trigonal TlSrPuBr$_6$ [P$\bar{3}$1c] / r2SCAN+U / Pu-projected spin moment magnitude from a calculation with spin-orbit coupling 4.65 Bohr magnetons / total spin magnetic moment with spin-orbit coupling 4.86 μB per formula unit
orthorhombic CuFe$_2$S$_3$ / HSE06 hybrid DFT / theoretical minimum direct energy gap 1.98 eV
Rb3Nd(BO3)2 [P-3m1] / r2SCAN meta-GGA / m$_e$* in the ab plane 0.66 m_e / effective mass of electrons along the crystallographic c axis 0.41 m_e
trigonal BaCuO$_2$ [P3$_1$21] / r2SCAN+U / mean local plus induced spin moment per Cu atom 1 Bohr magnetons
orthorhombic CsPd$_2$F$_5$ [Imma] / r2SCAN meta-GGA / antiferromagnetic transition temperature 76 K / MFA critical temperature T$_c$ 144 K / Weiss temperature θ$_W$ -87 K / bandwidth of the spin-wave dispersion 46 meV / fastest spin-wave speed 20 km/s / minimum magnon velocity v$_{min}$ 6.0 km/s [experimental value: Néel temperature 38 K]
Mg3Zr2 [R-3m] / r2SCAN meta-GGA / wavelength of the dip in reflectivity 460 nm / reflectance at the dip minimum 64 %
TbBiNi2O6 [R3] / r2SCAN+U / electron DOS effective mass 0.45 m_e / CB effective density of states at room temperature 7.6e+18 per cm³ / ΔE to next CB (same spin) 2.82 eV / separation between the spin-up and spin-down conduction band minima 0.01 eV / hole effective mass 6.0 m_e / valence-band density-of-states effective mass 9.9 m_e
monoclinic Ag$_5$TeO$_6$ [C2/m] / r2SCAN meta-GGA / Fermi-level density of states 0.21 per eV per atom
orthorhombic Ca$_3$Cr$_2$O$_7$ [Cmc2$_1$] / r2SCAN+U / ratio of bulk modulus to shear modulus 1.98 / longitudinal sound velocity 8.18 km/s / v$_t$ 4.49 km/s / average elastic wave velocity v$_m$ 5.00 km/s / T$_D$ 665 K / minimum lattice thermal conductivity 1.9 W/mK
tetragonal EuGdH$_4$ [P4/mmm] / r2SCAN meta-GGA / reflectivity at 450 nm 14 % / reflectivity at 550 nm 15 % / reflectivity at 633 nm 17 % / reflectivity at 650 nm 18 %
orthorhombic YMg$_{14}$Bi [Amm2] / r2SCAN meta-GGA / mean Bader charge on bismuth atoms -2.34 e
CuSBr [P-3m1] / r2SCAN+rVV10 / per-atom electron population of the occupied Cu(3d) states 9.6 / normalized first moment of the occupied Cu 3d projected density of states about E$_F$ -2.46 eV / per-atom electron population of the occupied S(3p) states 4.3 / per-atom electron population of the occupied Br(4p) states 5.4 / normalized first moment of the occupied Br 4p projected density of states about E$_F$ -2.92 eV